{"compound": "As1 In5 P1 Sb3", "space_group": "Imm2", "system": "V_Sb^0 (site 1 of 3), 30-atom host supercell", "method": "HSE", "calculated max. energy gap near EF [eV]": 0.426, "calculated HOMO-LUMO energy gap ΔEHL [eV]": 0.000}
{"compound": "Ac1 Hg1 I1 O6", "space_group": "P312", "system": "Hg_i^0, 27-atom host supercell", "method": "B1WC", "calculated max. energy gap near EF [eV]": 1.864, "calculated HOMO-LUMO energy gap ΔEHL [eV]": 1.864}
{"compound": "ordered Sr0.75Ca0.25F2", "space_group": "I4/mmm", "system": "Bi_Ca, 1/4 substitution", "method": "GGA-PBEsol", "calculated max. energy gap near EF [eV]": 5.380, "calculated HOMO-LUMO energy gap ΔEHL [eV]": 0.000}
{"compound": "Mg1 O3 Sn2", "space_group": "Pmmn", "system": "V_Sn^0, 24-atom host supercell", "method": "DD-r2SCANH", "remark": "doubtful", "calculated max. energy gap near EF [eV]": 0.456, "calculated HOMO-LUMO energy gap ΔEHL [eV]": 0.456}
{"compound": "ordered Sn0.25Si0.25Ge0.5", "space_group": "Amm2", "system": "Sb_Si, 1/8 substitution", "method": "HSE", "calculated max. energy gap near EF [eV]": 0.366, "calculated HOMO-LUMO energy gap ΔEHL [eV]": 0.000}
{"compound": "ordered GaTe0.375Se0.625", "space_group": "Cm", "method": "rVV10", "calculated max. energy gap near EF [eV]": 0.202, "calculated HOMO-LUMO energy gap ΔEHL [eV]": 0.202}
{"compound": "Al1 Ga1 N4 Sc2", "space_group": "Cm", "system": "Zn_Al, 1/4 substitution", "method": "HSE", "calculated max. energy gap near EF [eV]": 2.949, "calculated HOMO-LUMO energy gap ΔEHL [eV]": 0.000}
{"compound": "Ge1 Hf2 O8 Ti1", "space_group": "P2", "system": "Ti_i^0, 36-atom host supercell", "method": "HISS", "remark": "doubtful", "calculated max. energy gap near EF [eV]": 2.475}
{"compound": "Au1 Ba1 La1 Te3", "space_group": "P21/m", "system": "V_Ba^0, 24-atom host supercell", "method": "HSE", "calculated max. energy gap near EF [eV]": 0.832, "calculated HOMO-LUMO energy gap ΔEHL [eV]": 0.000}
{"compound": "B1 Ga1 In2 P4", "space_group": "Pm", "system": "As_P (site 4 of 4), 1/16 substitution", "method": "GW (G₀W₀@HSE06)", "calculated max. energy gap near EF [eV]": 1.044, "calculated HOMO-LUMO energy gap ΔEHL [eV]": 1.044}
{"compound": "Ag1 Au1 S2", "space_group": "P21/c", "system": "Se_S (3-fold site), Se doping level: 3.12%", "method": "GW (G₀W₀@r2SCAN)", "calculated max. energy gap near EF [eV]": 1.235, "calculated HOMO-LUMO energy gap ΔEHL [eV]": 1.235}
{"compound": "Bi3 Sb1 Sc2 Te9", "space_group": "Cm", "system": "Zr_Bi (site 1 of 3), Zr doping level: 16.7%", "method": "LDA", "calculated max. energy gap near EF [eV]": 0.683, "calculated HOMO-LUMO energy gap ΔEHL [eV]": 0.000}
{"compound": "Ag1 Ca1 La1 Se3", "space_group": "Cmcm", "system": "Se_Ag^0, 36-atom host supercell", "method": "DD-RSH-CAM", "remark": "doubtful: the cell's symmetry or starting geometry may have kept it from a lower structure", "calculated max. energy gap near EF [eV]": 1.429}
{"compound": "Gd1 Nb1 O4", "space_group": "C2/c", "system": "Sn_Nb, 1/4 substitution", "experiment": "Gd1 Nb1 O4 (C2/c): optical gap 4.93 eV (from a fit that allows for excitons, at an unstated temperature, by diffuse reflectance, on a powder)", "method": "GGA-PBEsol", "calculated max. energy gap near EF [eV]": 3.242, "calculated HOMO-LUMO energy gap ΔEHL [eV]": 0.000}
{"compound": "half-Heusler TiRhSb", "system": "Sc_Ti, 1/8 substitution", "method": "RS-DDH", "calculated max. energy gap near EF [eV]": 0.878, "calculated HOMO-LUMO energy gap ΔEHL [eV]": 0.000}
{"compound": "S3 Se1 Sn1 Zr1", "space_group": "P3m1", "method": "LC-ωPBE", "calculated max. energy gap near EF [eV]": 6.246, "calculated HOMO-LUMO energy gap ΔEHL [eV]": 6.246}
{"compound": "Al2 Ga5 P4 Sb3", "space_group": "Cm", "method": "B1WC", "calculated max. energy gap near EF [eV]": 0.371, "calculated HOMO-LUMO energy gap ΔEHL [eV]": 0.371}
{"compound": "ordered Li2S0.5Se0.5", "space_group": "P4/mmm", "system": "Se_S^0, 48-atom host supercell", "method": "DD-RSH-CAM", "calculated max. energy gap near EF [eV]": 4.644, "calculated HOMO-LUMO energy gap ΔEHL [eV]": 4.644}
{"compound": "O3 P1 Y3", "space_group": "P-1", "system": "V_O^0 (site 3 of 3), 28-atom host supercell", "method": "DSH", "calculated max. energy gap near EF [eV]": 1.565, "calculated HOMO-LUMO energy gap ΔEHL [eV]": 1.565}
{"compound": "Ti2VO5", "space_group": "C2/c", "system": "Pb substituting for Ti, 1 in 8", "method": "HISS", "calculated max. energy gap near EF [eV]": 1.294, "calculated HOMO-LUMO energy gap ΔEHL [eV]": 1.294, "net magnetic moment of the simulation cell (spin only) [μ_B]": 10, "largest on-site spin moment [μ_B]": 2.186}
{"compound": "Bi4Si3O12", "space_group": "I-43d", "system": "Mg substituting for Si, 1 in 6", "experiment": "undoped Bi4Si3O12 (I-43d): optical gap 4.35 eV (single crystal, transmission cut-off wavelength)", "method": "HSE", "calculated max. energy gap near EF [eV]": 4.363, "calculated HOMO-LUMO energy gap ΔEHL [eV]": 0.337, "net magnetic moment of the simulation cell (spin only) [μ_B]": 2, "largest on-site spin moment [μ_B]": 0.151}
{"compound": "InAlP2", "space_group": "P-4m2", "system": "neutral P-on-In antisite, 32-atom cell", "experiment": "In0.5Al0.5P (zincblende random alloy, F-43m): smallest direct gap 2.6 eV (film, low-temperature optical absorption)", "method": "r²SCAN", "calculated max. energy gap near EF [eV]": 0.710, "calculated HOMO-LUMO energy gap ΔEHL [eV]": 0.402}
{"compound": "Pt1 S1", "space_group": "P42/m", "system": "Na_Pt (site 1 of 3), 1/16 substitution", "experiment": "undoped Pt1 S1 (P42/mmc): band gap 0.64 eV (thermal gap)", "method": "HSE", "calculated max. energy gap near EF [eV]": 0.849, "calculated HOMO-LUMO energy gap ΔEHL [eV]": 0.000}
{"compound": "Ga3 O14 Sb1 Si2 Sr3", "space_group": "P321", "system": "Pb_Ga, 1/6 substitution", "method": "Hartree-Fock", "remark": "doubtful", "calculated max. energy gap near EF [eV]": 8.441}